Calculated properties

Compound; Symmetry; Case; Theory; Remark; Result; experiment
Pb2SSe; Pmmn; -; B3PW91; -; calculated Eg (direct) 1.426 eV; PbS0.5Se0.5 (alloy, Fm-3m): band gap = 0.33 eV (300 K)
PbTe; P63/mmc; -; GGA-PBEsol; -; E_form -0.24 eV atom⁻¹; PbTe (Fm-3m): formation enthalpy = -70.6 kJ/mol (at 298 K)
gamma-MgH2; -; under biaxial strain of +2% in the (001) plane, other dimensions fixed; GGA-PBE; -; "hole effective mass (harmonic mean over directions) 1.038 mₑ; energy relative to the unstrained structure 2.462 meV/atom; average in-plane normal stress (+ tensile, − compressive) 2.110 GPa"; -
RuCo; R-3m; -; GGA-PBEsol; -; "c-axis Drude plasma frequency 6.436 eV; direction-averaged ρλ 4.609 10⁻¹⁶ Ω m²; ab-plane ρ × λ 4.136 10⁻¹⁶ Ω m²; ρ0λ along c 5.973 10⁻¹⁶ Ω m²"; -
GeZr3O8; I4/mmm; -; r²SCAN; without LO-TO splitting; maximum zone-center phonon frequency (no LO-TO splitting) 692 cm^-1; -
RuAl2; I4/mmm; -; rVV10; -; cell volume per atom 14.2 A^3/atom; -
GaSe; -; 2D slab, +0.5% uniaxial strain along the shortest lattice vector; HSE06@PBE; -; calculated band gap 2.74 eV; -
InGaPAs; R3m; +2.4% (0001) biaxial strain; GGA-PBEsol; -; "energy relative to the unstrained structure 10.78 meV/atom; average in-plane normal stress (+ tensile, − compressive) 3.014 GPa"; -
Mo; Im-3m; -; LDA; -; "density of states within about 0.2 eV of the Fermi energy 0.622 states/eV per atom; average vF 8.187 10⁵ m/s; VRH shear modulus G 132.4 GPa; Hill Young's modulus EH 345.3 GPa; C11 519.2 GPa; C12 180.3 GPa"; shear modulus = 117 GPa (297 K), Young's modulus = 320 GPa (bcc, 293 K), C11 = 463.7 GPa (single crystal, 273 K), C12 = 176 GPa (bcc, single crystal, 298 K)
TiReTe4; P-6m2; -; rev-vdW-DF2; -; magnetic moment 0.02 Bohr magnetons per atom; -
GeTe; P63/mmc; -; optB88-vdW; -; Debye temperature ΘD from the average sound velocity 240.3 K; GeTe (rhombohedral, R3m): Debye temperature = 215.3 K (ceramic, 300 K, from elastic constants, derived from ultrasonic sound velocities)
MoSeTe; -; 2D slab; r²SCAN; doubtful: the gap is so narrow that the bands may be crossed or inverted; calculated band gap 0.06 eV; -